Computed values

Within HSE, MnPaAsO6 (space group P-31c, No. 163) is found to have a calculated smallest valence-to-conduction band separation at the same k-point of 4.07 eV and a calculated E_g (with SOC) of 3.99 eV. Within HSE, Ba3PaV2O9 (space group Cm, No. 8) is found to have a calculated smallest valence-to-conduction band separation at the same k-point of 2.10 eV and a calculated E_g (with SOC) of 2.02 eV. Within HSE, elpasolite Cs2NaErBr6 (remark: 4f levels left out) is found to have a calculated smallest valence-to-conduction band separation at the same k-point of 5.63 eV. Ti2Pd2AlSb (space group I-42d, No. 122) was studied in r²SCAN, where its calculated smallest valence-to-conduction band separation at the same k-point equals 0.67 eV and its calculated E_g (with SOC) equals 0.64 eV. Within HSE, BiCuIn4Se8 (space group R3m, No. 160) is found to have a calculated smallest valence-to-conduction band separation at the same k-point of 0.61 eV, a calculated E_g (with SOC) of 0.10 eV and a calculated minimum direct band gap with spin-orbit coupling of 0.56 eV. Within r²SCAN+rVV10, tetragonal Rb2TeBr6 (space group I4/m) is found to have a calculated smallest valence-to-conduction band separation at the same k-point of 2.43 eV and a calculated E_g (with SOC) of 2.04 eV. Experimentally, Rb2TeBr6 (Fm-3m) has an optical gap of 2.07 eV (powder, UV-visible absorption edge). PaCl4F (space group I4/m, No. 87) was studied in HSE, where its calculated smallest valence-to-conduction band separation at the same k-point equals 4.04 eV, its calculated E_g (with SOC) equals 3.77 eV and its calculated minimum direct band gap with spin-orbit coupling equals 3.88 eV. Within HSE, BaZnMnF6 (space group P312) is found to have a calculated smallest valence-to-conduction band separation at the same k-point of 4.79 eV. Within r²SCAN, Na2PdSe2 (space group Immm, No. 71) is found to have a calculated smallest valence-to-conduction band separation at the same k-point of 1.13 eV. Sc6WO12 (space group R-3, No. 148) was studied in GW (G0W0@r²SCAN), where its calculated smallest valence-to-conduction band separation at the same k-point equals 5.15 eV, its quasiparticle weight at the valence band maximum equals 0.75, its Z(CBM) equals 0.78, its calculated E_g (with SOC) equals 4.99 eV and its calculated minimum direct band gap with spin-orbit coupling equals 5.07 eV. RbCo2F6 (space group C2/m, No. 12) was studied in HSE, where its calculated smallest valence-to-conduction band separation at the same k-point equals 0.56 eV. Within HSE, CaLaCuSe3 (space group Cmcm, No. 63) is found to have a calculated smallest valence-to-conduction band separation at the same k-point of 2.17 eV and a calculated E_g (with SOC) of 1.83 eV. RbH2AsO3Se (space group Cm) was studied in HSE, where its calculated smallest valence-to-conduction band separation at the same k-point equals 4.17 eV, its calculated E_g (with SOC) equals 4.03 eV and its calculated minimum direct band gap with spin-orbit coupling equals 4.06 eV. YOAt (space group P4/nmm) was studied in HSE, where its calculated smallest valence-to-conduction band separation at the same k-point equals 3.96 eV, its calculated E_g (with SOC) equals 2.86 eV and its calculated minimum direct band gap with spin-orbit coupling equals 3.01 eV. C12H10N2O5 (space group P-1, No. 2) was studied in HSE, where its calculated smallest valence-to-conduction band separation at the same k-point equals 3.30 eV and its calculated E_g (with SOC) equals 3.29 eV. BaOsF6 (space group R-3, No. 148) was studied in HSE, where its calculated smallest valence-to-conduction band separation at the same k-point equals 2.30 eV. Within r²SCAN+rVV10, K4CoP2S8 (space group P-1, No. 2) is found to have a calculated smallest valence-to-conduction band separation at the same k-point of 1.35 eV. CaMnO2 (space group P2_1/m, No. 11) was studied in HSE, where its calculated smallest valence-to-conduction band separation at the same k-point equals 4.06 eV. Y2OCl3 (space group C2/m, No. 12) was studied in HSE, where its calculated smallest valence-to-conduction band separation at the same k-point equals 1.72 eV and its calculated E_g (with SOC) equals 1.72 eV. Li4SnS4 (space group Pnma, No. 62) was studied in HSE, where its calculated smallest valence-to-conduction band separation at the same k-point equals 3.48 eV, its calculated E_g (with SOC) equals 3.46 eV and its calculated minimum direct band gap with spin-orbit coupling equals 3.46 eV. Experiment gives Li4SnS4 (Pnma) a band gap of 3.54 eV (orthorhombic). AgSeO4 (space group Pnma, No. 62) was studied in HSE, where its calculated smallest valence-to-conduction band separation at the same k-point equals 2.14 eV. Within HSE, Cs2CrTe3O12 (space group R-3m, No. 166) is found to have a calculated smallest valence-to-conduction band separation at the same k-point of 2.45 eV and a calculated E_g (with SOC) of 2.28 eV. Within GW (G0W0@r²SCAN), PtB2S4O16 (space group P-1) is found to have a calculated smallest valence-to-conduction band separation at the same k-point of 6.02 eV, a quasiparticle weight at the valence band maximum of 0.81, a Z(CBM) of 0.81, a calculated E_g (with SOC) of 5.82 eV and a calculated minimum direct band gap with spin-orbit coupling of 5.82 eV. Within HSE, PtP2O7 (space group P2_1/c, No. 14) is found to have a calculated smallest valence-to-conduction band separation at the same k-point of 3.35 eV, a calculated E_g (with SOC) of 3.41 eV and a calculated minimum direct band gap with spin-orbit coupling of 3.41 eV. Within HSE, LiPb2NiO6 (space group P1, No. 1) is found to have a calculated smallest valence-to-conduction band separation at the same k-point of 1.37 eV and a calculated E_g (with SOC) of 1.39 eV. Within GW (G0W0@r²SCAN), Si2(CN2)N2 (space group Aea2, No. 41) is found to have a calculated smallest valence-to-conduction band separation at the same k-point of 7.20 eV, a quasiparticle weight at the valence band maximum of 0.80 and a Z(CBM) of 0.83. ZrRhAs (space group F-43m) was studied in HSE, where its calculated smallest valence-to-conduction band separation at the same k-point equals 1.98 eV and its calculated E_g (with SOC) equals 1.66 eV. Within HSE, Li2ErTmS4 (space group P2/m) (remark: 4f levels left out) is found to have a calculated smallest valence-to-conduction band separation at the same k-point of 2.96 eV. CdBeS2 (space group P-4m2, No. 115) was studied in r²SCAN, where its calculated smallest valence-to-conduction band separation at the same k-point equals 2.68 eV. PbNpO2(TeO3)2 (space group C2/m, No. 12) was studied in HSE, where its calculated smallest valence-to-conduction band separation at the same k-point equals 3.06 eV. Within HSE, SnNb(PO4)2 (space group C2/m, No. 12) is found to have a calculated smallest valence-to-conduction band separation at the same k-point of 2.27 eV. Within HSE, alpha-NaMnO2 (space group C2/m, No. 12) is found to have a calculated smallest valence-to-conduction band separation at the same k-point of 3.68 eV.